Calculations on skutterudite IrSb3 with GW (G₀W₀@r2SCAN) yield a computed energy gap of 0.51 eV.
With G₀W₀@PBE, we obtain for FeGa3 (space group P4_2/mnm) (using the r²SCAN-relaxed structure) a computed energy gap of 0.59 eV.
Calculations on BiCuOSe (space group P4/nmm) (using the r²SCAN-relaxed structure) with G₀W₀@HSE06 yield a computed energy gap of 1.28 eV. Experimentally, it has a band gap of 0.8 eV (ZrCuSiAs type).
With r2SCAN, we obtain for BaMg2IrAl (space group P4/mmm) a computed energy gap of 0.00 eV.
Calculations on RbMnH2Cl8 (space group P-1) with r2SCAN+U+rVV10 yield a computed energy gap of 0.49 eV.
With r2SCAN, we obtain for Ca5Ge2As (space group I4/mcm) a computed energy gap of 0.48 eV.
Calculations on BaInTeO6 (space group P312) with HSE06 yield a computed energy gap of 0.40 eV.
Calculations on LiV2Br8 (space group C2/m) with HSE06 yield a computed energy gap of 0.21 eV.
With HSE06, we obtain for CsPu(PO4)2 (space group P-3) a computed energy gap of 2.18 eV.
With HSE06, we obtain for RbPu2S6 (space group Immm) a computed energy gap of 0.31 eV.
Calculations on half-Heusler HoNiSb (using the r²SCAN-relaxed structure) with G₀W₀@r2SCAN (remark: 4f levels left out) yield a computed energy gap of 0.55 eV. In experiments on it, the band gap is 0.15 eV (thermal activation gap).
With HSE06, we obtain for AgFeO4 (space group P-1) a computed energy gap of 0.83 eV.
Calculations on Cu2InAlSe2S2 (space group P1) with GW (G₀W₀@r2SCAN) yield a computed energy gap of 1.74 eV.
Calculations on stannite Cu2CdSnSe4 (using the HSE06-relaxed structure) with G₀W₀@HSE06 yield a computed energy gap of 0.93 eV. Measurements on it find a band gap of 0.94 eV (stannite, 300 K, direct, average or recommended value).
With evGW0, we obtain for BaV2O6·H2O (space group P212121) (on the r2SCAN structure) a computed energy gap of 5.97 eV.
Calculations on La4Ag2C (space group C2/m) with r2SCAN yield a computed energy gap of 0.00 eV.
With GW (G₀W₀@r2SCAN), we obtain for ZnCrF6 (space group R-3) a computed energy gap of 2.89 eV.
Calculations on monoclinic Cu2GeS3 (space group Cc) (using the r²SCAN-relaxed structure) with G₀W₀@r2SCAN, plus r2SCAN's shift by spin-orbit coupling yield a computed energy gap of 1.02 eV. In experiments on it, the band gap is 1.65 eV (powder, 295 K, quantum-efficiency edge).
With r2SCAN, we obtain for RbBaFeH6 (space group F-43m) a computed energy gap of 1.25 eV.
With HSE06, we obtain for Ag3CoF7 (space group P1) a computed energy gap of 1.28 eV.
Calculations on Ca3ZnPu2N6 (space group C2/m) with HSE06 yield a computed energy gap of 2.59 eV.
Calculations on LaCeAg2O2Se2 (space group P4mm) with HSE06 yield a computed energy gap of 2.00 eV.
With HSE06, we obtain for Sr2NiOsO6 (space group R-3) a computed energy gap of 0.68 eV.
With r2SCAN, we obtain for Mg2B25 (space group P-4n2) a computed energy gap of 0.38 eV.